Task: estimate the HSE result for Rb₂Eu₂OTe₂ in I4/mmm, No. 139.
Answer: computed minimum direct energy gap 1.76 eV and crystal density 5.21 g/cm³

Q: What does HSE give for TlF in Fm-3m, No. 225?
A: The computed band gap is 2.86 eV.

Q: What does GGA-PBE give for Mn₂Si₂P in P-4c2, No. 116?
A: The crystal density is 5.36 g/cm³, the energy relative to competing phases is 126 meV atom⁻¹, the atomisation energy per atom is 4.44 eV per atom and the DOS at the Fermi level is 0.50 per eV per atom.

Q: What does r2SCAN+U give for TlSr₂MnO₅ in P4/mmm, No. 123?
A: The magnetic moment per atom is 0.00 μ_B/atom.

Q: What does r²SCAN give for CrSi₂P₂Cl₂ in Cm, No. 8?
A: The formation energy is -0.69 eV per atom.

Task: estimate the r²SCAN result for alpha-Na₂UO₄.
Answer: cell volume per atom 13.8 Å³ per atom
Experiment gives Na2UO4 (Pccn) a volume of 14.49 Å³/atom (diffraction).

Q: What does r²SCAN give for Zr₂Ni₉Ir in P-4m2, No. 115?
A: The magnetic moment per atom is 0.29 μ_B/atom.

Q: What does r2SCAN+rVV10 give for HgIn₂S₄ in Fd-3m, No. 227?
A: The modulus of rigidity (G) is 22 GPa and the modulus of elasticity in tension is 61 GPa.

Task: estimate the r²SCAN result for Y₅Pd₂Sb in I4/mcm, No. 140.
Answer: formation energy -0.83 eV per atom

Q: What does r²SCAN give for EuH2B2O5 in P31m?
A: The computed band gap is 2.44 eV.

Q: What does r2SCAN+U+rVV10 give for Li₅Mn₃O₈ in C2/m, No. 12?
A: The crystal density is 4.04 g/cm³ and the energy relative to competing phases is 42 meV atom⁻¹.

Q: What does GGA-PBE give for Rb2AgTaS4 in Fddd?
A: The magnetic moment per atom is 0.00 μ_B/atom.

Task: estimate the r²SCAN result for Co₃V₃O₈ in Imm2, No. 44.
Answer: crystal density 5.23 g/cm³, energy relative to competing phases 51 meV atom⁻¹, atomisation energy per atom 5.63 eV per atom and DOS at the Fermi level 0.24 per eV per atom

Q: What does r²SCAN give for Nb₅Re₄Ir₉Pd₂ in P4/mmm, No. 123?
A: The crystal density is 17.38 g/cm³, the atomisation energy per atom is 7.17 eV per atom and the DOS at the Fermi level is 0.62 per eV per atom.

Q: What does r2SCAN+rVV10 give for Cs3Ca2MgBi3 in Cmme?
A: The energy relative to competing phases is 5 meV atom⁻¹.

Task: estimate the r²SCAN result for CdFe₂Se₄ in I-4, No. 82.
Answer: site magnetic moment (max.) 3.47 μB, saturation magnetization 0.00 T and energetic preference for ferromagnetism over the lowest-lying alternative ordering -467.4 meV per magnetic atom